* ZrGeO$_4$ (No. 13): CHGNet 0.3.0 (machine-learned potential) average volume per atom 13 Å³ per atom; vs experimental value: ZrGeO4 (I41/a): volume 10.41 Å³/atom (diffraction)
* BaAlGaO$_3$Br$_2$ (No. 190): SevenNet-0 (machine-learned potential) Hill shear modulus 20.28 GPa, Young's modulus (Voigt–Reuss–Hill average) 51.51 GPa, elastic stiffness constant C$_{11}$ 117.3 GPa, elastic stiffness constant C$_{12}$ 41.56 GPa, elastic stiffness constant C$_{13}$ 5.71 GPa, elastic stiffness constant C$_{33}$ 45.95 GPa
* Ga4TeSeS2 (P3m1): PET-MAD-S 1.6+D3(BJ) (machine-learned potential) E$_f$ -0.7 eV per atom
* NaMnAs (No. 129), -1.2% biaxial strain in the (110) plane: LDA average volume per atom 18 Å³ per atom; vs experimental value: unstrained NaMnAs (P4/nmm): volume 20.87 Å³/atom (diffraction)
* Ga$_5$As$_3$Sb$_2$ (No. 44): PBE0 calculated min. direct gap 1.020 eV; vs experimental value: GaAs0.6Sb0.4 (alloy, F-43m): band gap 0.95 eV (298 K, E0 transition; flash-evaporated films and bulk samples, optical measurement)
* Rb$_3$CsCl$_3$I (No. 221), +1% uniaxial strain along [110]: LDA average electron effective mass 0.37 mₑ
* CuZn2GaS4 (I-42m), +2% uniaxial strain along [001]: GGA-PBEsol hole effective mass (harmonic mean over directions) 0.396 mₑ
* GaB$_3$N$_2$P$_2$ (No. 8): r²SCAN+D3(BJ) average volume per atom 12 Å³ per atom
* TiMoN$_2$ (No. 187), +2.4% uniaxial strain along [1-100]: LAK calculated electronic band gap 0.0 eV
* In$_4$NAs$_3$ (No. 25), +2% biaxial strain in the (010) plane: CHGNet 0.3.0 (machine-learned potential) strain energy per atom 2.486 meV/atom, average in-plane stress (tensile positive) 0.785 GPa
* VZrCN (No. 156): r²SCAN net spin moment 0.3 μ_B/atom
* GeSb$_2$Te$_4$, ultrathin sheet: GGA-PBE electron affinity (EA) 4.1 eV
* MgZnO2 (R3m): GGA-PBE unit-cell parameter a 3.270 Å, unit-cell parameter c 15.91 Å, mass density 4.114 g/cm^3, average distance from each atom to its closest neighbor 1.991 Å, shortest center-to-vertex distance in the Mg coordination polyhedron 1.985 Å, maximum distance from Mg to its first-shell neighbors 1.992 Å
* ilmenite-type MnNiO$_3$: r²SCAN maximum site-projected spin moment 2.725 Bohr magnetons; vs experimental value: ordered moment 2.2 μB (for Mn, neutron diffraction)
* Sr$_3$NbTi$_2$O$_9$ (No. 123), -4.5% biaxial strain in the (001) plane: GGA-PBE (remark: doubtful) DOS within ~0.4 eV of E$_F$ 0.173 states/eV per atom
* clinopyroxene CaMnGe$_2$O$_6$: r²SCAN maximum site-projected spin moment 4.540 Bohr magnetons; vs experimental value: ordered moment 4.44 μB (for Mn, 1.4 K, neutron powder diffraction)
* CsAlH$_4$ (No. 36): GGA-PBE (remark: doubtful) hole effective mass (harmonic mean over directions) 0.921 mₑ
* H2PbCr2As2O10 (C2/m): LDA (remark: doubtful) hole effective mass (harmonic mean over directions) 6.293 mₑ
* ZrTiS$_4$ (No. 115), at 2 GPa: GGA-PBEsol unit-cell parameter a 4.246 Å, unit-cell parameter c 6.131 Å, mass density 4.017 g/cm^3, average distance from each atom to its closest neighbor 2.462 Å, shortest center-to-vertex distance in the Ti coordination polyhedron 2.429 Å, maximum distance from Ti to its first-shell neighbors 2.429 Å
* AlPS4 (I222), +0.8% biaxial strain in the (001) plane: LDA average volume per atom 23 Å³ per atom; vs experimental value: unstrained AlPS4 (P222): volume 23.99 Å³/atom (diffraction)
* TaSi$_3$C$_4$ (No. 156): r²SCAN mass density 5.769 g/cm^3, average distance from each atom to its closest neighbor 1.926 Å, unit-cell parameter a 3.138 Å, unit-cell parameter c 21.14 Å, average distance from the Ta site to its 4 nearest neighbors 2.061 Å
* CoAl (No. 198), +1% uniaxial strain along [001]: SevenNet-l3i5 (machine-learned potential) strain energy per atom 0.703 meV/atom, tension-positive uniaxial stress 1.827 GPa
* Pb$_2$SeS (No. 123), +0.8% uniaxial strain along [001]: GGA-PBE average volume per atom 29 Å³ per atom
* tetragonal ZrH$_2$: LDA ρλ along the c-axis 18.40 10⁻¹⁶ Ω m²
* AuInTe$_2$ (No. 156): AM05 DOS within ~0.2 eV of E$_F$ 0.233 states/eV per atom
* MnCo (No. 166), +2% uniaxial strain along [11-20], other dimensions held: GGA-PBE (remark: doubtful) net spin moment 0.4 μ_B/atom
* TaNi$_3$ (No. 59), +0.5% uniaxial strain along [001]: GGA-PBE unit-cell parameter a 4.243 Å, lattice constant b 5.107 Å, unit-cell parameter c 4.575 Å, mass density 11.96 g/cm^3, average distance from each atom to its closest neighbor 2.540 Å, shortest center-to-vertex distance in the Ta coordination polyhedron 2.557 Å; vs experimental value: TaNi3 (Pmmn): a = 4.24, b = 5.1, c = 4.52 Å (diffraction, on the paper's own axes)
* Ba$_2$NbSnO$_6$ (No. 123), at 5 GPa: GGA-PBEsol DOS within ~0.2 eV of E$_F$ 0.304 states/eV per atom
* SnSi$_3$C$_4$ (No. 215), -2.4% uniaxial strain along [111]: GFN1-xTB (tight binding) strain energy per atom 7.681 meV/atom, tension-positive uniaxial stress -8.813 GPa
* Au (No. 166): r²SCAN lowest q = 0 optical phonon frequency ν$_{opt}$ (minus sign if imaginary) 30.04 cm^-1
* MoGeSi (P4/mmm), +1.5% biaxial strain in the (001) plane, other dimensions held: WC calculated electronic band gap 0.0 eV
* alpha-Li$_2$O, +1.2% biaxial strain in the (001) plane: GGA-PBEsol (remark: without LO-TO splitting) top zone-centre optical mode 539 cm^-1; vs experimental value: unstrained Li2O (antifluorite, Fm-3m): highest zone-centre phonon 520 cm⁻¹ (powder, Raman spectroscopy)